Simulation summary

Task: estimate the PBE+D3(BJ) result for TaMoS3Se [No. 164] (-1.2% [11-20] uniaxial strain).
Answer: density of states N(E) averaged over approximately EF ± 0.4 eV 0.337 states/eV per atom, energy difference ΔE with respect to the unstrained lattice 1.663 meV per atom and uniaxial normal stress (compression negative) -2.268 GPa

Task: estimate the DFT-PBE result for cubic LaMnO3 (P = 6 GPa).
Answer: magnetization M 0.72 μB per atom

Task: estimate the DFT-PBE result for ZrTiTa2Ir4Si4 [Pm] (-3% biaxial strain in the (001) plane, other dimensions held).
Answer: density of states N(E) averaged over approximately EF ± 0.4 eV 0.484 states/eV per atom, energy difference ΔE with respect to the unstrained lattice 48.79 meV per atom and direction-averaged in-plane stress σip (positive for tension) -18.29 GPa

Q: What does DFT-PBE give for ordered CdSe0.25Te0.75 [No. 166]?
A: The formation energy is -0.32 eV/atom.

Q: What does MACE-MPA-0 (machine-learned potential) give for Sr2NbSnO6 [P4/mmm]?
A: The elastic tensor component C44 is 54.71 GPa.

Task: estimate the DFT-PBE result for Mg4HfSiO8 [No. 12] (remark: doubtful).
Answer: average of the 6 shortest interatomic distances from the Hf site 2.077 angstrom

Task: estimate the MACE-MPA-0 (machine-learned potential) result for MgZnAsBr [R3m].
Answer: formation energy -0.55 eV/atom

Task: estimate the GFN1-xTB (tight binding) result for zincblende GaP (+1% (110) biaxial strain) (remark: without LO-TO splitting).
Answer: highest phonon wavenumber at q = 0 (without LO–TO splitting) 298 cm⁻¹
In the lab, unstrained GaP (F-43m) shows a highest zone-centre phonon of 366 cm⁻¹ (300 K, infrared reflectivity).

Q: What does SevenNet-l3i5 (machine-learned potential) give for MgCuP [Pnma] (-1% biaxial strain in the (100) plane) (remark: without LO-TO splitting)?
A: The highest phonon wavenumber at q = 0 (without LO–TO splitting) is 305 cm⁻¹.

Q: What does DFT-PBE give for rocksalt CsI (-1.5% (001) biaxial strain)?
A: The electron effective mass m* is 0.34 mₑ.
When unstrained CsI (CsCl type, Pm-3m) is measured, the electron mass is 0.42 m_e (band mass, not polaron mass).

Task: estimate the DFT (LDA) result for TiMoCN [No. 156] (-0.5% [1-100] uniaxial strain).
Answer: calculated E_gap 0.00 eV

Q: What does MACE-MPA-0 (machine-learned potential) give for MnFeF4 [No. 65]?
A: The lowest optical phonon frequency at Γ (imaginary shown as negative) is 87.48 cm⁻¹.

Q: What does PBE+D3(BJ) give for AlB3N4 [No. 44] (P = 1.5 GPa) (remark: doubtful)?
A: The hole effective mass (harmonic mean over directions) is 1.114 mₑ.

Q: What does rigid-ion Morse (force field) give for ordered Sn0.75Si0.25O2 [No. 10]?
A: The volume is 11.0 Å3/atom.

Q: What does r2SCAN+D3(BJ) give for TiSi2O6 [No. 5] (+0.75% (001) biaxial strain)?
A: The volume is 14.0 Å3/atom.

Task: estimate the rev-vdW-DF2 result for WMoS3Se [No. 156] (P = 1 GPa).
Answer: volume 18.2 Å3/atom

Task: estimate the vdW-DF-cx result for BiInO3 [No. 12].
Answer: hole effective mass (harmonic mean over directions) 0.943 mₑ

Task: estimate the PBE+D3(BJ)-ATM result for YScSi2O7 [No. 5] (-1% [100] uniaxial strain).
Answer: volume 12.2 Å3/atom

Task: estimate the GFN1-xTB (tight binding) result for AlB7N8 [Imm2] (remark: doubtful: it relaxed to a cell whose proportions differ from the given one's by over 8%).
Answer: volume 10.8 Å3/atom

Task: estimate the DFT-PBE result for Si4GeC3 [No. 8] ([010] axis strained by +1.5%, remaining dimensions unchanged).
Answer: average distance from each atom to its closest neighbor 1.978 angstrom, shortest Si–X distance (X in the first shell) 1.909 angstrom and longest Si bond length in the first coordination shell 2.127 angstrom

Q: What does DFT-PBE give for Zr2NbSnTe8 [No. 10]?
A: The density is 6.150 g/cc, the average distance from each atom to its closest neighbor is 2.862 angstrom, the unit-cell parameter a is 6.710 angstrom, the lattice constant b is 8.227 angstrom, the lattice parameter c is 6.921 angstrom and the ∠(a, c) of the conventional cell is 90.98 degrees.

Q: What does DFT-PBEsol give for CdGeN2 [R3m] (at 12 GPa) (remark: doubtful)?
A: The density of states N(E) averaged over approximately EF ± 0.2 eV is 0.084 states/eV per atom.

Q: What does DFT-PBEsol give for AuScO2 [No. 166]?
A: The hole effective mass (harmonic mean over directions) is 0.350 mₑ.

Task: estimate the DFT-PBE result for FeCo6Pt7 [P4/mmm] (at 5 GPa).
Answer: volume 13.3 Å3/atom

Q: What does DFT-PBE give for gamma-Ge3N4 (remark: without LO-TO splitting)?
A: The highest phonon wavenumber at q = 0 (without LO–TO splitting) is 796 cm⁻¹.
Experimentally, it has a highest zone-centre phonon of 854 cm⁻¹ (polycrystal, Raman).

Task: estimate the DFT-PBEsol result for PdPtNi2 [No. 25] (lattice fixed to that of FePtNi2).
Answer: calculated E_gap 0.00 eV

Q: What does DFT-PBE give for MnFe2Co3 [No. 65]?
A: The formation energy is -0.07 eV/atom.

Task: estimate the DFT-r2SCAN result for Li4VO4 [No. 63].
Answer: magnetization M 0.11 μB per atom

Q: What does PBE+D3 give for Cs4HgCdTe2 [No. 166]?
A: The calculated min. direct gap is 1.785 eV.

Task: estimate the PET-MAD-S 1.6 (machine-learned potential) result for rutile-type ZrO2.
Answer: bulk modulus K 206 GPa
When ZrO2 (phase not stated) is measured, the bulk modulus is 212 GPa.

Task: estimate the revTPSS result for Rb3NbO8 [No. 121] (-1% (100) biaxial strain).
Answer: calculated min. direct gap 3.148 eV

Q: What does SevenNet-0 (machine-learned potential) give for hexagonal CdS (+0.75% (0001) biaxial strain)?
A: The energy difference ΔE with respect to the unstrained lattice is 0.731 meV per atom and the direction-averaged in-plane stress σip (positive for tension) is 0.586 GPa.